Simulation summary

According to HSE06 hybrid DFT, BrClI2KRb (P1, triclinic) has a formation energy from the elements of -1.4 eV atom⁻¹.

At the HSE06+D3(BJ) level, Hf2ZrS4Se2 (P3m1) shows a formation energy from the elements of -1.8 eV atom⁻¹.

At the MACE-MPA-0 (machine-learned potential) level, NbPtSi (P4/nmm, tetragonal) shows a formation energy from the elements of -0.7 eV atom⁻¹.

At the r²SCAN+SOC level, La2PdSi (Amm2) shows a formation energy from the elements of -0.8 eV atom⁻¹.

According to PET-OMat-S (machine-learned potential), K2TiCl6 (P-3m1) has a formation energy from the elements of -2.0 eV atom⁻¹. In experiments on K2TiCl6 (Fm-3m), the formation enthalpy is -1747 kJ/mol.

At the MS-PBEl level, Ni3In (I4/mmm) shows a formation energy from the elements of 0.0 eV atom⁻¹. Experimentally, Ni3In (P63/mmc) has a formation enthalpy of -46.93 kJ/mol, or -0.1216 eV/atom (298.15 K, experimental value quoted from Schmid).

According to HSE06 hybrid DFT, BaGa4 (I4/mmm) has a formation energy from the elements of -0.5 eV atom⁻¹.

According to SOGGA, S5SnTeTi2 (P1, triclinic) (remark: doubtful: it includes the strain energy of another functional's geometry) has a formation energy from the elements of -0.9 eV atom⁻¹.

At the r2SCAN meta-GGA level, AlBaPt4 (F-43m, cubic) shows a formation energy from the elements of -0.5 eV atom⁻¹.

At the AM05 level, Pd2SSeTe2 (Pm, monoclinic) shows a formation energy from the elements of -0.3 eV atom⁻¹.

At the WC level, Ca2LiNS (P4/mmm, tetragonal) shows a formation energy from the elements of -1.3 eV atom⁻¹.

At the HSE06 hybrid DFT level, ZrSi (Pm-3m) (remark: doubtful: it includes the strain energy of another functional's geometry) shows a formation energy from the elements of -0.3 eV atom⁻¹. As measured, ZrSi (phase not stated) has a formation enthalpy of -155 kJ/mol (298 K).

At the DFT (PBEsol) level, Ba2Bi2Br2CaSr (R3m, rhombohedral) shows a formation energy from the elements of -1.5 eV atom⁻¹.

According to vdW-DF2, Al3NPAs (P3m1) has a formation energy from the elements of -0.7 eV atom⁻¹.

According to DFT (PBEsol), O3W (Pbcm, orthorhombic) has a formation energy from the elements of -2.2 eV atom⁻¹. In experiments on O3W (yellow, P21/c), the formation enthalpy is -200.8 kcal/mol (298 K).

At the HSE06 hybrid DFT level, Zr4Ag4Al3Ga (Imm2) shows a formation energy from the elements of -0.3 eV atom⁻¹.

At the AM05 level, Ni4ReSc (F-43m, cubic) (remark: doubtful: it includes the strain energy of another functional's geometry) shows a formation energy from the elements of -0.1 eV atom⁻¹.

At the SCAN+rVV10 level, CuNa2PS4 (I-4, tetragonal) shows a formation energy from the elements of -0.9 eV atom⁻¹.

At the r2SCAN meta-GGA level, MnP2V3 (I4mm, tetragonal) shows a formation energy from the elements of -0.7 eV atom⁻¹.

At the SCAN+rVV10 level, Ca2CdO6S (R-3, rhombohedral) shows a formation energy from the elements of -2.1 eV atom⁻¹.

According to r²SCAN+SOC, Cl6CsGeTl (P312, trigonal) has a formation energy from the elements of -1.2 eV atom⁻¹.

At the r2SCAN meta-GGA level, Al2Lu5O2Y (I4/mmm, tetragonal) shows a formation energy from the elements of -1.4 eV atom⁻¹.

At the DFT (PBEsol) level, CoGa2 (P4/mmm) shows a formation energy from the elements of -0.3 eV atom⁻¹.

According to DFT (PBEsol), Cl3FH2Na2 (Pm, monoclinic) has a formation energy from the elements of -1.5 eV atom⁻¹.